First-principles data

monoclinic CdIn2SiAs3P (#8) by GGA-PBEsol => average electron effective mass 0.03 m_0
tetragonal ordered Zr2Si0.75Ge0.25 (#89) by r²SCAN => formation energy from the elements -0.83 eV per atom
H (Pa-3), at 4 GPa by HSE06+D3 (remark: without LO-TO splitting) => highest phonon wavenumber at q = 0 (without LO–TO splitting) 4385 cm^-1; vs experimental value: H2 (P63/mmc) at ambient pressure: highest zone-centre phonon = 4150 cm⁻¹ (coherent Raman spectroscopy of the Q1(0) vibron)
Ni2Co3Pd (P-6m2), -1.5% biaxial strain in the (11-20) plane by vdW-DF-C09 => density of electronic states g(E) within roughly 0.2 eV on either side of the Fermi level 1.078 states/eV per atom, spin polarization P close to the Fermi level -70.69 %, highest spin moment of any atom 1.742 μ_B
α-tantalum metal, shear strain of +4.5% between the [110] and [001] directions by HSE12s => density of electronic states g(E) within roughly 0.2 eV on either side of the Fermi level 1.140 states/eV per atom, average band velocity magnitude at E_F 6.636 10⁵ m/s
monoclinic LaYTl2Te4 (#10) by HSE06 => theoretical band-gap energy 1.22 eV
monoclinic ordered WSi0.5Ge0.5 (#10) by optB88-vdW => density of electronic states g(E) within roughly 0.2 eV on either side of the Fermi level 0.660 states/eV per atom, average band velocity magnitude at E_F 6.633 10⁵ m/s
monoclinic Cu4Si2S4TeSe (#8) by DD-RSH-CAM => theoretical band-gap energy 1.83 eV
Ca2CoZnO2Se2 (P3m1) by GGA-PBEsol (remark: not the ground state) => magnetic moment per atom 0.35 Bohr magnetons per atom
tetragonal AlB2N3 (#115), +1.5% equibiaxial strain in (001), other strain components zero by HSE06 => theoretical band-gap energy 3.62 eV
rhombohedral In5B2AsSb6 (#160) by r²SCAN => volume per atom 29.3 A^3/atom
orthorhombic ordered Sc0.25Al0.75N (#38) by LAK => volume per atom 11.6 A^3/atom
KVCl6 (R-3) by GGA-PBEsol => K_0 12 GPa
monoclinic InGa2BSb3P (#8), (010) in-plane biaxial strain of -1% by r²SCAN => volume per atom 25.0 A^3/atom
NiAg2Sn2 (P-6m2) by PET-OMat-S (machine-learned potential) => shear modulus (VRH average) 32.82 GPa, Hill-averaged Young's modulus 87.12 GPa, elastic stiffness c11 133.0 GPa, elastic stiffness c12 70.26 GPa, elastic stiffness c13 54.05 GPa, elastic stiffness c33 134.2 GPa
Hf2CN4 (P-3m1), +1% uniaxial strain along [0001] by LDA => ΔE vs. the undeformed cell 0.989 meV per atom, uniaxial stress (tension positive) 2.846 GPa